DFT results

[HSE06+D3] cubic GaMo4S8: lattice constant a = 9.593 Å [lab value: a = 9.74 Å (diffraction)]
[B3LYP] La3 Ni1 (No. 62): lattice constant a = 7.258 Å, lattice constant b = 10.479 Å, lattice constant c = 6.850 Å
[BEEF-vdW] B2 Fe2 O5 (No. 2): lattice constant a = 3.356 Å, lattice constant b = 6.154 Å, lattice constant c = 9.461 Å, cell angle α = 103.89 degrees, cell angle β = 91.48 degrees, cell angle γ = 91.88 degrees [lab value: a = 3.231, b = 6.157, c = 9.355 Å (single crystal, single-crystal diffraction, on the paper's own axes)]
[vdW-DF-cx] chalcopyrite MgSiP2: lattice constant a = 5.750 Å, lattice constant c = 10.104 Å [lab value: a = 5.721 Å]
[HSEsol] cuprostibite (Cu2Sb): lattice constant a = 3.951 Å, lattice constant c = 6.089 Å [lab value: a = 3.99, c = 6.09 Å (Cu2Sb type)]
[revTPSS] Ba2 Hg1 S5 (No. 62): lattice constant a = 12.189 Å, lattice constant b = 8.688 Å, lattice constant c = 8.417 Å [lab value: a = 12.19, b = 8.677, c = 8.371 Å (293 K, diffraction, on the paper's own axes)]
[AM05] Bi1 La1 Pd1 (No. 216): lattice constant a = 6.846 Å [lab value: a = 6.82 Å]
[SCAN] Ba2 Cu1 O6 Te1 (No. 12): lattice constant a = 10.260 Å, lattice constant b = 5.714 Å, lattice constant c = 10.137 Å, cell angle β = 107.92 degrees
[vdW-DF-cx] Cu3PS4 (Pmn21): lattice constant a = 7.195 Å, lattice constant b = 6.272 Å, lattice constant c = 6.031 Å [lab value: a = 7.282, b = 6.339, c = 6.075 Å (diffraction, on the paper's own axes)]
[r²SCAN] O3 Rh2 (No. 167): lattice constant a = 5.145 Å, lattice constant c = 13.901 Å [lab value: a = 5.11, c = 13.83 Å (D5_1 type (corundum))]
[MS2] Ga4 Ge1 Pb4 S12 (No. 114): lattice constant a = 12.761 Å, lattice constant c = 6.156 Å [lab value: a = 12.673, c = 6.128 Å (tetragonal)]
[HSEsol] Ge2 Na2 S6 Zn1 (No. 9): lattice constant a = 7.283 Å, lattice constant b = 12.293 Å, lattice constant c = 11.433 Å, cell angle β = 100.73 degrees
[r²SCAN] perovskite LaRhO3: lattice constant a = 5.751 Å, lattice constant b = 7.904 Å, lattice constant c = 5.516 Å [lab value: a = 3.94 Å (perovskite type, on the paper's own axes)]
[optB86b-vdW] tetragonal BiOI (P4/nmm): lattice constant a = 4.010 Å, lattice constant c = 9.212 Å [lab value: a = 3.985, c = 9.129 Å (PbFCl type)]
[LDA] Cr1 P4 (No. 15): lattice constant a = 5.118 Å, lattice constant b = 10.579 Å, lattice constant c = 5.585 Å, cell angle β = 110.08 degrees [lab value: a = 5.192, b = 10.761, c = 5.77 Å (powder X-ray diffraction, on the paper's own axes)]
[r²SCAN] NaI (Fm-3m): lattice constant a = 6.461 Å [lab value: a = 6.473 Å (rocksalt, 298 K)]
[BLYP] wurtzite GaN (No. 186): lattice constant a = 3.251 Å, lattice constant c = 5.303 Å [lab value: a = 3.19, c = 5.189 Å]
[optB88-vdW] cubic FeV2O4: lattice constant a = 8.388 Å [lab value: a = 8.453 Å (coulsonite)]
[HSEsol] W10O29 (P2/m): lattice constant a = 11.961 Å, lattice constant b = 3.749 Å, lattice constant c = 23.472 Å, cell angle β = 94.37 degrees [lab value: a = 12.08, b = 3.782, c = 23.62 Å (polycrystal, powder X-ray diffraction, on the paper's own axes)]
[r2SCAN-L] full-Heusler Ru2TiSi: lattice constant a = 5.983 Å [lab value: a = 5.96 Å (L2_1, powder, XRD Rietveld refinement)]
[revTPSS] Er1 Pt2 (No. 227): lattice constant a = 7.561 Å [lab value: a = 7.575 Å (diffraction)]
[revTPSS] sphalerite-type CuF: lattice constant a = 4.790 Å
[r²SCAN] alpha-Sm: lattice constant a = 3.680 Å, lattice constant c = 26.449 Å [lab value: a = 3.621, c = 26.25 Å (Sm type, rhombohedral (hexagonal axes), single crystal, Weissenberg and precession X-ray)]
[revPBE] orthorhombic Sb2S3 (remark: it relaxed far from the starting structure): lattice constant a = 15.580 Å, lattice constant b = 3.888 Å, lattice constant c = 11.357 Å [lab value: a = 11.311, b = 3.839, c = 11.223 Å (diffraction, on the paper's own axes)]
[vdW-DF2] Ba2 O11 Te2 V2 (No. 11): lattice constant a = 7.711 Å, lattice constant b = 7.865 Å, lattice constant c = 9.851 Å, cell angle β = 93.71 degrees
[revPBE] Ce1 Si1 (No. 62): lattice constant a = 8.221 Å, lattice constant b = 3.919 Å, lattice constant c = 5.908 Å [lab value: a = 8.301, b = 3.966, c = 5.965 Å (295 K, neutron powder diffraction, on the paper's own axes)]
[revPBE] perovskite KNiF3 (No. 221): lattice constant a = 4.124 Å [lab value: a = 4.01 Å]
[LAK] Ru2Ge3 (P-4c2): lattice constant a = 5.806 Å, lattice constant c = 9.355 Å [lab value: a = 5.709 Å (tetragonal Ru2Si3 type, x-ray diffraction)]
[optB86b-vdW] rock-salt YbSe (Fm-3m): lattice constant a = 5.789 Å [lab value: a = 5.93 Å]
[r2SCAN+D3] zinc-blende MgS: lattice constant a = 5.634 Å [lab value: a = 5.62 Å (zincblende)]
[r2SCANh] tetragonal LaC2 (I4/mmm): lattice constant a = 3.953 Å, lattice constant c = 6.563 Å [lab value: a = 3.94, c = 6.572 Å (body-centred tetragonal)]
[revPBE] pyrochlore La2Hf2O7 (No. 227): lattice constant a = 10.893 Å [lab value: a = 10.77 Å (pyrochlore)]